DFT results

With rVV10, we obtain for C10H14O4Pt (P-1, triclinic) (-0.8% biaxial strain in the (001) plane) an atomic volume of 9.1 Å^3/atom. When unstrained C10H14O4Pt (P-1) is measured, the volume is 9.54 Å³/atom (200 K, diffraction).

With EAM (force field), we obtain for CoPt (R-3m, rhombohedral) (at 9 GPa) an atomic volume of 12.4 Å^3/atom. When CoPt (P4/mmm) at ambient pressure is measured, the volume is 13.34 Å³/atom (diffraction).

Calculations on ZnCN2 (P6_3/mmc, hexagonal) with r2SCAN yield an atomic volume of 10.6 Å^3/atom. When ZnCN2 (I-42d) is measured, the volume is 13.16 Å³/atom (293 K, diffraction).

Calculations on Cs3TaS4 (I-42m, tetragonal) with rSCAN yield an atomic volume of 45.8 Å^3/atom. Experimentally, Cs3TaS4 (Pnma) has a volume of 35.46 Å³/atom (153 K, diffraction).

With r2SCAN, we obtain for wurtzite-stannite Cu2CdSiS4 (+1.5% biaxial strain in the (010) plane) an atomic volume of 19.4 Å^3/atom. Experiment gives unstrained Cu2CdSiS4 (Pmn21) a volume of 19.24 Å³/atom (diffraction).

With HISS, we obtain for Y5NiSe4 (I4/m, tetragonal) an atomic volume of 23.6 Å^3/atom.

Calculations on Zr6FeBi2 (P-62m) with r2SCAN-L yield an atomic volume of 22.1 Å^3/atom.

Calculations on Au2Pb (Fm-3m, cubic) with r2SCAN yield an atomic volume of 24.8 Å^3/atom. Experiment gives Au2Pb (Fd-3m) a volume of 20.75 Å³/atom (diffraction).